First-principles data

| formula | space group | system | theory | remark | result | measured |
|---|---|---|---|---|---|---|
| Al$_2$Ga | P-3m1 | biaxial ε$_∥$ = +1.2%, (0001) plane | r²SCAN | - | volume 16.3 Å^3/atom | - |
| C$_5$Si$_4$Sn | I-4 | - | PBEsol | - | C$_{13}$ 129.8 GPa; C$_{33}$ 350.5 GPa; C$_{44}$ 207.1 GPa; Poisson's ratio (Hill) 0.188; empirical Vickers hardness estimate 24.10 GPa; polycrystalline longitudinal sound velocity 9.835 km s⁻¹ | - |
| HfTe$_4$W | - | two-dimensional crystal, biaxially strained in plane by +1.5% | MACE-MPA-0 (machine-learned potential) | without LO-TO splitting | highest optical phonon frequency at Γ 199 cm^-1 | - |
| CdCl2-type nickel chloride | - | under 1.5 GPa | LDA | - | lowest optical phonon frequency at Γ (imaginary shown as negative) 190.2 cm^-1 | - |
| CrFeGe | P6$_3$/mmc | - | PBEsol | - | mean density of states in a window of roughly ±0.2 eV centred on E$_F$ 0.840 states/eV per atom; spin polarization P close to the Fermi level 19.30 %; largest on-site spin moment 2.015 μB | - |
| BaYCuCoO5 | P4mm | +3% uniaxial strain along [100], other dimensions held | PBE | - | mean density of states in a window of roughly ±0.2 eV centred on E$_F$ 0.779 states/eV per atom; largest on-site spin moment 1.960 μB | - |
| lutetium tantalate (LuTaO$_4$) | P2/c | -0.75% [100] uniaxial strain | PBE | doubtful: this method may have relaxed the cell to another structure than the given one | maximum distance from O to its first-shell neighbors 2.183 Å | - |
| FeNi$_3$ | I4/mmm | - | CHGNet 0.3.0 (machine-learned potential) | - | volume 11.0 Å^3/atom | FeNi3 (Pm-3m): volume = 11.14 Å³/atom (diffraction) |
| KMgN$_2$Sc | P-4m2 | - | PBEsol | - | bulk modulus 49 GPa | - |
| CdSe$_2$Zn | R3m | biaxial ε$_∥$ = +2%, (0001) plane | vdW-DF-cx | - | calculated minimum direct band gap 0.832 eV | unstrained CdSe2Zn (alloy, F-43m): band gap = 2.1 eV (experimental value quoted from Adachi's 2009 compilation) |
| CoFeNi$_6$ | P4/mmm | - | MEAM (force field) | - | G$_{VRH}$ 91.54 GPa; E$_{Hill}$ 236.6 GPa; C$_{11}$ 271.5 GPa; C$_{12}$ 150.5 GPa; C$_{13}$ 147.2 GPa; C$_{33}$ 276.4 GPa | - |
| MgSeTeZn | Pmm2 | biaxial ε$_∥$ = +1.5%, (001) plane | PBEsol+U | - | lowest optical phonon frequency at Γ (imaginary shown as negative) 53.64 cm^-1 | - |
| CoSe$_4$V$_2$ | C2/m | -1% [100] uniaxial strain | r²SCAN | - | volume 16.7 Å^3/atom | - |
| germanium disulfide (GeS$_2$) | P4$_2$/mnm | at the lattice parameters of SnS$_2$ | PBEsol | - | mean density of states in a window of roughly ±0.2 eV centred on E$_F$ 0.382 states/eV per atom | - |
| AgTi$_2$ | I4/mmm | under 3 GPa | PBEsol | - | volume strain ε$_V$ -2.287 % | - |
| CoGe$_2$Mn$_2$Ni | P-6m2 | - | PBEsol | - | volume 11.9 Å^3/atom | - |